{"compound": "orthorhombic PSN", "space_group": "Amm2", "experimental value": "Pb2ScNbO6 (alloy, Pm-3m): band gap = 3.2 eV (optical absorption edge)", "method": "HSE06 hybrid DFT", "calculated smallest direct gap [eV]": 3.747}
{"compound": "trigonal elemental sulfur", "space_group": "P3₂21", "method": "HSE06 hybrid DFT", "calculated smallest direct gap [eV]": 3.272}
{"compound": "trigonal Mo₂SSe₃", "space_group": "P-3m1", "method": "DFT-LDA", "calculated smallest direct gap [eV]": 1.419}
{"compound": "Y2Sc3In2N7", "space_group": "R3m", "system": "+1% biaxial strain in the (0001) plane, other dimensions held", "method": "GGA-PBEsol", "calculated smallest direct gap [eV]": 1.414}
{"compound": "trigonal Sc₂Ge₂S₅", "space_group": "P-3m1", "method": "HSE06 hybrid DFT", "calculated smallest direct gap [eV]": 1.377}
{"compound": "trigonal indium gallium selenide InGa₃Se₄", "space_group": "P3m1", "method": "HSE06@PBE", "calculated smallest direct gap [eV]": 1.226}
{"compound": "rhombohedral Ge₅Se₂Te₃", "space_group": "R-3m", "system": "pressurized to 0.5 GPa", "method": "r2SCAN meta-GGA", "calculated smallest direct gap [eV]": 0.180}
{"compound": "tetragonal hafnium zirconium oxide Hf₃ZrO₈", "space_group": "P-4m2", "system": "under biaxial strain of +2% in the (100) plane", "method": "GGA-PBEsol", "calculated smallest direct gap [eV]": 4.278}
{"compound": "rhombohedral gallium aluminum sulfide GaAl₃S₆", "space_group": "R-3", "method": "HSE06@PBE", "calculated smallest direct gap [eV]": 2.300}
{"compound": "MgCd2ZnSe4", "space_group": "Pmmm", "system": "at 3 GPa", "method": "r2SCAN meta-GGA", "remark": "doubtful: the gap is so narrow that the bands may be crossed or inverted", "calculated smallest direct gap [eV]": 0.185}
{"compound": "tetragonal Ca₄NSbBr₂", "space_group": "I-4m2", "system": "pressurized to 2 GPa", "method": "PBE0@PBE", "calculated smallest direct gap [eV]": 3.063}
{"compound": "monoclinic Pb₄S₃Se", "space_group": "Pm", "method": "B3LYP", "calculated smallest direct gap [eV]": 1.365}
{"compound": "rhombohedral lead tin sulfide Pb₄SnS₅", "space_group": "R-3m", "method": "HSE06 hybrid DFT", "calculated smallest direct gap [eV]": 0.489}
{"compound": "monoclinic lead cadmium telluride Pb₅CdTe₆", "space_group": "C2/m", "system": "+1% axial strain in the [100] direction", "method": "HSE06@PBE", "calculated smallest direct gap [eV]": 1.306}
{"compound": "monoclinic yttrium hafnium titanium oxide Y₂HfTiO₇", "space_group": "Cm", "system": "under biaxial strain of -3% in the (010) plane", "method": "GGA-PBEsol", "calculated smallest direct gap [eV]": 4.213}
{"compound": "tetragonal hafnium titanium oxide Hf₃TiO₈", "space_group": "I-42m", "system": "in the Hf₃ZrO₈ lattice", "method": "HSE06+D3(BJ)-ATM", "calculated smallest direct gap [eV]": 5.175}
{"compound": "monoclinic Hg₂P₃Cl", "space_group": "C2/c", "system": "+1.6% axial strain in the [100] direction", "method": "DFT-LDA", "calculated smallest direct gap [eV]": 1.507}
{"compound": "SnPtS₂Se₂", "system": "2D form, εyy = +2%, other strain components zero, y in-plane and ⊥ shortest lattice vector", "method": "PBE0@PBE", "calculated smallest direct gap [eV]": 2.630}
{"compound": "TiO2", "space_group": "P63/mmc", "experimental value": "TiO2 (anatase, I41/amd): smallest direct gap = 3.5 eV", "method": "rSCAN", "calculated smallest direct gap [eV]": 3.951}
{"compound": "In2GaAlO6", "space_group": "R3", "method": "PBE+D3(BJ)", "calculated smallest direct gap [eV]": 2.099}
{"compound": "cubic trigermanium tetranitride", "space_group": "I-43d", "method": "GGA-PBE", "calculated smallest direct gap [eV]": 1.942}
{"compound": "matlockite-type BaFBr", "experimental value": "band gap = 8.3 eV (excitation spectrum threshold)", "method": "GGA-PBEsol", "calculated smallest direct gap [eV]": 4.685}
{"compound": "Bi3AsSe3Te3", "system": "sheet", "method": "WC", "calculated smallest direct gap [eV]": 0.796}
{"compound": "trigonal Mg₄GeSiO₈", "space_group": "P3m1", "system": "-0.8% axial strain in the [0001] direction", "method": "HSE06@PBE", "calculated smallest direct gap [eV]": 5.968}
{"compound": "hexagonal zinc tin sulfide ZnSnS₂", "space_group": "P-6m2", "method": "HSE06@PBE", "calculated smallest direct gap [eV]": 1.356}
{"compound": "zinc monoselenide", "experimental value": "band gap = 2.8 eV (0 K)", "method": "GW (G0W0@LDA)", "calculated smallest direct gap [eV]": 2.018}
{"compound": "Al4P3As", "space_group": "Amm2", "method": "PBE0", "calculated smallest direct gap [eV]": 2.804}
{"compound": "rhombohedral indium gallium aluminum oxide InGaAl₂O₆", "space_group": "R3", "system": "under biaxial strain of -1% in the (10-10) plane", "method": "GGA-PBE", "calculated smallest direct gap [eV]": 3.191}
{"compound": "rhombohedral Tl₃AsO₃", "space_group": "R3m", "method": "HSEsol", "calculated smallest direct gap [eV]": 2.695}
{"compound": "orthorhombic scandium tantalum oxide Sc₃TaO₇", "space_group": "C222₁", "system": "under biaxial strain of -0.8% in the (010) plane", "method": "mBJ", "calculated smallest direct gap [eV]": 4.611}
{"compound": "tetragonal SiC₃", "space_group": "P-4m2", "system": "under biaxial strain of +3% in the (001) plane", "method": "HSE06 hybrid DFT", "calculated smallest direct gap [eV]": 2.658}
{"compound": "AgLiTa2O6", "space_group": "Cmmm", "method": "rSCAN", "calculated smallest direct gap [eV]": 1.939}